Simulation summary

| Compound | Space group | Case | Functional | Remark | Result | measured |
|---|---|---|---|---|---|---|
| hexagonal SrLaPd₄In₂ (0001) | P6̄m2, no. 187 | top layer a half-occupied layer of Sr, then Pd | DFT (r2SCAN) | - | half the trace of the surface stress tensor (tensile positive) 0.3 N/m | - |
| tetragonal Ti₂Ir (110) | I4/mmm, no. 139 | top layer Ti₂Ir, then Ti₂Ir | DFT (r2SCAN) | - | half the trace of the surface stress tensor (tensile positive) 2.2 N/m | - |
| cubic RbPaS₃ | Pm3̄m, no. 221 | point defect Sᵢ | r2SCAN+rVV10 with HSE06 band edges | further charges may be stable | charge-state transition level (0/2-) referenced to the VBM 1.60 eV; charge-state transition level (0/2-) under the CBM 0.53 eV | - |
| BaMg2Si2 | I4/mmm | (101) surface, ending in Ba over Mg | DFT (r2SCAN) | - | work function 2.15 eV | - |
| BaVS3 | Cmc21 | (010) surface, ending in S over Ba, from the bulk band edges | DFT (r2SCAN) | - | EA 3.28 eV | - |
| orthorhombic Ca₂SnO₄ (010) | Pbam, no. 55 | top layer O, then Ca, from the bulk band edges | hybrid DFT (HSE06) | - | EA 1.45 eV | - |
| BaGa2Si2O8 | C2/c | F on O's site, site 8f at 0.14 0.05 0.4 | r2SCAN with HSE06 band edges | - | E_ZPL (hole capture, initial charge -1) 4.20 eV; lattice reorganization energy λ (h⁺ capture, initial q = -1) 2.25 eV; vertical emission energy for radiative hole capture by the -1 state 1.96 eV; emission FWHM at 300 K for hole capture in charge state -1 0.92 eV | - |
| triclinic Sr₆MnIn(BO₃)₆ (11̄2) | P1̄, no. 2 | top layer O, then O, 2 O, B and Sr, from the bulk band edges | hybrid DFT (HSE06) | - | ionization potential (IP) 6.30 eV | - |
| triclinic KNa₂P₃O₉ | P1̄, no. 2 | point defect Vac_K | r2SCAN with HSE06 band edges | further charges may be stable | emission FWHM at 300 K for electron capture in charge state 0 0.87 eV | - |
| columbite-type ZnV₂O₆ | - | - | DFT (r2SCAN) | - | volume per atom 10.0 Å³/atom | ZnV2O6 (C2): volume 11.07 Å³/atom (diffraction) |
| orthorhombic FeCo₂B | Pnma, no. 62 | neutral point defect Vac_Fe, iron-rich environment | DFT (r2SCAN) | - | formation energy of the unrelaxed defect 1.94 eV; net magnetic moment change Δμ -2.8 μB | - |
| monoclinic LaBiO₄ | C2/c, no. 15 | point defect Vac_La, chemical potential limit: equilibrium with host decomposition phases | r2SCAN with HSE06 band edges | further charges may be stable | E_f(q = +2, EF = E_VBM) 1.53 eV; E_f(q = +1, EF = E_VBM) 2.71 eV; E_f(q = 0, EF = E_VBM) 4.13 eV; E_f(q = -1, EF = E_VBM) 5.49 eV; E_f(q = -2, EF = E_VBM) 8.66 eV; E_f(q = -3, EF = E_VBM) 10.15 eV | - |
| triclinic PtB₂S₄O₁₆ (100) | P1̄, no. 2 | top layer O, then SO₂, from the bulk band edges | hybrid DFT (HSE06) | - | ionization potential (IP) 8.53 eV | - |
| cubic Laves phase ZrCo₂ (111) | - | top layer a half-occupied layer of Zr, then Co and, on the other side, top layer a half-occupied layer of Zr, then 3 Co | DFT (r2SCAN) | - | average surface energy 2.43 J/m²; mean direction-averaged surface stress (tensile positive) 3.0 N/m | - |
| hexagonal ordered WSe₁.₅S₀.₅ (0001) | P6̄m2, no. 187 | top layer Se, then W, Se, Se, W, Se and S and, on the other side, top layer Se, then W, Se and S | r2SCAN+rVV10 | - | average surface energy 0.20 J/m²; E_cleav 25.3 meV Å⁻²; mean direction-averaged surface stress (tensile positive) 0.0 N/m | - |
| cubic ScRhZn₄ (100) | F4̄3m, no. 216 | top layer a half-occupied layer of Rh, then 2 Zn | DFT (r2SCAN) | - | change in distance of the outermost Rh atoms from the slab midplane on relaxation -0.50 Å | - |